Task: estimate the hybrid DFT (HSE06) result for AgCdAlTe$_3$ [#20].
Answer: calculated band gap 1.87 eV

Task: estimate the the study of a defect (r2SCAN, against HSE06's band edges, with one trapped carrier's self-interaction removed) result for an interstitial H atom in BaSb$_2$O$_6$ (barium metaantimonate) [#162].
Answer: defect's formation energy in mid-gap, under the growth that favours it 0.06 eV

Task: estimate the HSE06, as a correction to r2SCAN+rVV10 result for the (110) surface of AlSb [F-43m].
Answer: ionisation energy by HSE06 5.16 eV and electron affinity by HSE06 at the most stable face 3.46 eV
Experiment gives it an ionisation energy of 5.22 eV ((110) face) and an electron affinity of 3.6 eV ((110) face, photoelectric threshold minus the band gap).

Q: What does DFT (r2SCAN) give for an interstitial C atom in BaAu$_2$Zn$_3$ [#12]?
A: The binding energy of one added C atom is -2.71 eV, the volume that one added C atom takes up is 4.3 Å³ and the change of the cell's net moment with one C atom added is 0.00 μB.

Task: estimate the band alignment in G0W0 (on r2SCAN's bands) result for a (21$\bar{3}$) slab of BaGa$_2$GeS$_6$ (BGGS) [#1] (remark: from the mean of two faces 0.3 eV apart; a learned potential puts a cut that couldn't be used 0.18 J/m² lower).
Answer: ionisation energy by G0W0 7.62 eV and electron affinity by G0W0 3.31 eV

Q: What does DFT (r2SCAN) give for Fe$_{15}$Pt$_{40}$Bi [#1]?
A: The volume is 14.9 Å³/atom.

Task: estimate the r2SCAN+rVV10 result for GeSiS$_3$ [#14].
Answer: bulk modulus 21 GPa

Task: estimate the DFT (r2SCAN) result for La2ZrO5 [Pnma].
Answer: density 5.65 g/cm³, energy above competing phases 23 meV/atom and cohesive energy 7.21 eV/atom